According to LDA, the cadmium manganese zinc selenide CdMnZnSe3 (Imm2, No. 44) (remark: not the ground state) has a net spin moment of 0.8 Bohr magnetons per atom.
At the HSE06 level, the manganese fluoride MnF2 (P42/mnm, No. 136) (on the lattice of NiF2) shows a net spin moment of 0.0 Bohr magnetons per atom.
At the PBE+U level, BaBVO5 (P3221, No. 154) shows a net spin moment of 0.0 Bohr magnetons per atom.
According to revTPSS, FeCoPtNi (Pmmm) has a net spin moment of 1.4 Bohr magnetons per atom. In experiments on Fe0.25Co0.25Ni0.25Pt0.25 (alloy, Fm-3m), the saturation moment per atom is 1.456 μB (50 K, isothermal magnetization curve).
According to r²SCAN, MnPd2Ge (Fm-3m) (on the lattice of MnCo2Ge) has a net spin moment of 1.0 Bohr magnetons per atom. As measured, unstrained MnPd2Ge (L21, Fm-3m) has a saturation moment per atom of 0.8 μB (spontaneous magnetisation at 4.2 or 5 K).
According to PBEsol, intermetallic Fe3Co8Pd (P2/m, No. 10) (+2% biaxial strain in the (010) plane, other dimensions held) has a net spin moment of 1.8 Bohr magnetons per atom.
According to PBE, the potassium nickel fluoride K2NiF4 (I4/mmm, No. 139) (+1.5% shear strain between [100] and [001]) has a net spin moment of 0.0 Bohr magnetons per atom.
According to AM05, the manganese ruthenium cobalt germanide Mn2RuCoGe2 (P-6m2, No. 187) has a net spin moment of 0.9 Bohr magnetons per atom.
At the PBE+U level, the gadolinium gold gallium silicide Gd2AuGa6Si4 (R-3m, No. 166) shows a net spin moment of 1.1 Bohr magnetons per atom.
According to r²SCAN, Co2Cr2Nb2O9 (Cc) has a net spin moment of 0.9 Bohr magnetons per atom.
According to r²SCAN, intermetallic MnFePtNi (Pmmm, No. 47) (+2.4% uniaxial strain along [100], other dimensions held) has a net spin moment of 2.0 Bohr magnetons per atom.
At the LDA level, MnAl (Pm-3m) (remark: not the ground state) shows a net spin moment of 0.0 Bohr magnetons per atom.
According to LDA+U, Bi2RuCoO6 (P4/mmm) has a net spin moment of 0.4 Bohr magnetons per atom.
According to r²SCAN, the manganese selenide MnSe (P63/mmc, No. 194) (at 4 GPa) (remark: not the ground state; doubtful: it relaxed to a cell whose proportions differ from the given one's by over 8%) has a net spin moment of 2.5 Bohr magnetons per atom.
At the r²SCAN level, intermetallic MgCoAu (Amm2, No. 38) (at 5 GPa) shows a net spin moment of 0.6 Bohr magnetons per atom.
According to PBEsol, intermetallic Co2FeIn (Fm-3m, No. 225) (on the lattice of Co2FeAl) has a net spin moment of 1.2 Bohr magnetons per atom.